MoSSe in P-6m2, +2% equibiaxial strain in (0001) | MACE-MPA-0+D3(BJ) (machine-learned potential) | frequency of the lowest Γ-point optical mode (negative values denote imaginary frequencies): 20.35 cm-1
GaS, 2D form, at the lattice parameters of GaSe | r²SCAN | frequency of the lowest Γ-point optical mode (negative values denote imaginary frequencies): 72.28 cm-1
NaCl-type CsF, +1% equibiaxial strain in (001) | PBEsol+D3 | frequency of the lowest Γ-point optical mode (negative values denote imaginary frequencies): 120.4 cm-1
Sr2TiSnO6 in P4/mmm, at a pressure of 3 GPa | rigid-ion Morse (force field) | frequency of the lowest Γ-point optical mode (negative values denote imaginary frequencies): -25.31 cm-1
GaInO3 in P63/mmc | MACE-MPA-0 (machine-learned potential) | frequency of the lowest Γ-point optical mode (negative values denote imaginary frequencies): 81.27 cm-1
Zr2TiSiO8 in Cmmm | PBE | frequency of the lowest Γ-point optical mode (negative values denote imaginary frequencies): -173.1 cm-1
AlGaN2 in P3m1 | PBE | frequency of the lowest Γ-point optical mode (negative values denote imaginary frequencies): 181.7 cm-1 | average high-frequency dielectric constant: 5.171 | direction-averaged n(0): 2.274 | signed birefringence (n_ε − n_ω): 0.040; vs measured: Al0.5Ga0.5N (alloy, P63mc): electronic permittivity 4.4 (film, in the basal plane, infrared ellipsometry)
TiRuO4 in P-421m, +1% uniaxial strain along [001] | PBE | frequency of the lowest Γ-point optical mode (negative values denote imaginary frequencies): 84.04 cm-1
Ni3Ag3Sn2 in Pmm2 | MACE-MPA-0 (machine-learned potential) | frequency of the lowest Γ-point optical mode (negative values denote imaginary frequencies): 50.20 cm-1
PbF2 in P41212 | PBEsol | frequency of the lowest Γ-point optical mode (negative values denote imaginary frequencies): 35.56 cm-1 | average high-frequency dielectric constant: 3.443 | direction-averaged n(0): 1.855 | signed birefringence (n_ε − n_ω): 0.036; vs measured: PbF2 (fluorite, Fm-3m): electronic permittivity 2.9 (approximate value); PbF2 (phase not stated): refractive index 1.7337 (at 1500 nm)
Mg2SnGeO6 in R3 | rigid-ion Morse (force field) | frequency of the lowest Γ-point optical mode (negative values denote imaginary frequencies): 194.3 cm-1
Al2PAs in R3m | SevenNet-l3i5 (machine-learned potential) | frequency of the lowest Γ-point optical mode (negative values denote imaginary frequencies): 90.12 cm-1
SnGeO2 in P4/nmm | LDA | frequency of the lowest Γ-point optical mode (negative values denote imaginary frequencies): 52.15 cm-1
CuAu-ordered InGaSb2 in P-4m2 | PBE | frequency of the lowest Γ-point optical mode (negative values denote imaginary frequencies): 43.93 cm-1
Ti3SiS8 in R-3m | PET-OMAD-S (machine-learned potential) | frequency of the lowest Γ-point optical mode (negative values denote imaginary frequencies): 72.78 cm-1
TiWSi4 in Amm2 | PET-MAD-S 1.6 (machine-learned potential) | frequency of the lowest Γ-point optical mode (negative values denote imaginary frequencies): 140.3 cm-1
RhCuAl2 in P4/mmm, +2% equibiaxial strain in (001), other strain components zero | PBEsol | frequency of the lowest Γ-point optical mode (negative values denote imaginary frequencies): 118.9 cm-1
Ga2AlP2As in I-4m2 | MACE-MPA-0 (machine-learned potential) | frequency of the lowest Γ-point optical mode (negative values denote imaginary frequencies): 82.95 cm-1
B1 NbC, +1.6% equibiaxial strain in (001) | LDA | frequency of the lowest Γ-point optical mode (negative values denote imaginary frequencies): 497.3 cm-1
Ga3PSb2 in Imm2 | MACE-MPA-0 (machine-learned potential) | frequency of the lowest Γ-point optical mode (negative values denote imaginary frequencies): 60.03 cm-1
GaAlSb2 in R3m, +2.4% equibiaxial strain in (0001), other strain components zero | PET-OMAD-S (machine-learned potential) | frequency of the lowest Γ-point optical mode (negative values denote imaginary frequencies): 52.91 cm-1
CuZnS2 in P3m1, +2% biaxial strain in the (0001) plane | PET-MAD-S 1.6 (machine-learned potential) | frequency of the lowest Γ-point optical mode (negative values denote imaginary frequencies): 69.64 cm-1
InGaPAs in R3m, +1.5% equibiaxial strain in (0001), other strain components zero | LDA | frequency of the lowest Γ-point optical mode (negative values denote imaginary frequencies): 56.87 cm-1
Si3Ge5 in P-43m, +1% equibiaxial strain in (001), other strain components zero | GFN1-xTB (tight binding) | frequency of the lowest Γ-point optical mode (negative values denote imaginary frequencies): 73.54 cm-1